First-principles data

sodium iron oxide (Na4FeO4) (P-1, No. 2), Mg-for-Na substitution (site 3 of 4), 12.5% Mg substitution by r2SCAN -> lattice constant a 5.759 Å, unit-cell edge length b 5.554 Å, lattice parameter c 8.269 Å, mean distance between the dopant and its 5 nearest neighbours 2.082 Å, relative change in mean atomic volume -2.017 %
Bi2Se3 (Pnma) by LDA -> lattice constant a 11.51 Å, unit-cell edge length b 4.075 Å, lattice parameter c 11.28 Å, mass per unit volume 8.224 g/cm³, mean nearest-neighbour distance 2.785 Å, minimum nearest-neighbour distance 2.737 Å [experiment: a = 11.83, b = 4.09, c = 11.62 Å (diffraction, on the paper's own axes); Bi2Se3 (paraguanajuatite, R-3m): density 7.68 g/cm³ (single crystal)]
indium antimonide (InSb) (I-4m2, No. 119), Pb-for-In substitution, doped with 6.25% lead and biaxially strained by +1.5% in the (001) plane by PBEsol -> lattice constant a 4.662 Å, lattice parameter c 6.499 Å, mean distance between the dopant and its 4 nearest neighbours 2.962 Å, relative change in mean atomic volume 0.901 %
ordered TaMoS3.5Te0.5 (Cm, No. 8) by PBE+D3(BJ) -> lattice constant a 25.30 Å, unit-cell edge length b 3.217 Å, lattice parameter c 5.679 Å, interaxial angle β in the conventional cell 102.3 degrees
ordered Cd0.5Zn0.5O (R3m, No. 160), P-for-O substitution (next to 1 Cd and 3 Zn), 25% P substitution by PBE -> lattice constant a 3.504 Å, lattice parameter c 18.48 Å, mean distance between the dopant and its 4 nearest neighbours 2.416 Å, relative change in mean atomic volume 12.11 %
NbWS2Se2, isolated sheet, +1.6% in-plane biaxial strain by PBE -> lattice constant a 3.395 Å, unit-cell edge length b 5.893 Å, thickness t measured between outermost atomic centres 3.213 Å
FeB-type TiSi by PBE -> lattice constant a 6.534 Å, unit-cell edge length b 3.648 Å, lattice parameter c 5.008 Å [experiment: a = 6.55, b = 3.64, c = 4.99 Å (published cell of synthetic TiSi, on the paper's own axes)]
ordered BiSbS0.5Te2.5 (Cm, No. 8) by PBEsol -> lattice constant a 20.20 Å, unit-cell edge length b 4.256 Å, lattice parameter c 7.355 Å, mass per unit volume 7.049 g/cm³, mean nearest-neighbour distance 2.931 Å, interaxial angle β in the conventional cell 97.15 degrees
lithium antimonide (Li3Sb) (Fm-3m, No. 225) by PBE -> lattice constant a 6.556 Å [experiment: a = 6.56 Å (β, cubic)]
orthorhombic CaBr2, I-for-Br substitution, 1 of 16 replaced by PBEsol -> lattice constant a 6.547 Å, unit-cell edge length b 6.892 Å, lattice parameter c 4.320 Å, mean distance between the dopant and its 3 nearest neighbours 3.061 Å, relative change in mean atomic volume 1.677 %
Cd5STe4 (R3m) by PBE -> lattice constant a 4.584 Å, lattice parameter c 56.12 Å, mass per unit volume 5.387 g/cm³, mean nearest-neighbour distance 2.771 Å, minimum nearest-neighbour distance 2.566 Å
ordered W0.5Mo0.5Si2 (Cmme, No. 67), Ge-for-Si substitution (next to 1 Mo, 5 Si and 4 W), 4.17% Ge substitution by PBEsol -> lattice constant a 4.529 Å, unit-cell edge length b 7.835 Å, lattice parameter c 9.061 Å, mean distance between the dopant and its 10 nearest neighbours 2.638 Å, relative change in mean atomic volume 0.462 %
PbGe3SeSTe2 (Pm, No. 6), As-for-Se substitution, 1 of 4 replaced by PBE -> lattice constant a 6.145 Å, unit-cell edge length b 4.108 Å, lattice parameter c 8.658 Å, mean distance between the dopant and its 6 nearest neighbours 2.916 Å, relative change in mean atomic volume -0.516 %
zirconium molybdenum phosphide (ZrMoP2) (Imm2, No. 44) by PBEsol -> lattice constant a 3.247 Å, unit-cell edge length b 3.405 Å, lattice parameter c 11.56 Å, mass per unit volume 6.475 g/cm³, mean nearest-neighbour distance 2.492 Å, minimum nearest-neighbour distance 2.430 Å
AlCu (R-3m), Cd substituting for Al, 1 in 16 by PBEsol -> lattice constant a 2.753 Å, lattice parameter c 12.22 Å, mean distance between the dopant and its 12 nearest neighbours 2.727 Å, relative change in mean atomic volume 1.269 %
AuInGa intermetallic (F-43m, No. 216), Al-for-In substitution, 1 of 8 replaced by PBEsol -> lattice constant a 6.298 Å, mean distance between the dopant and its 4 nearest neighbours 2.582 Å, relative change in mean atomic volume -1.765 %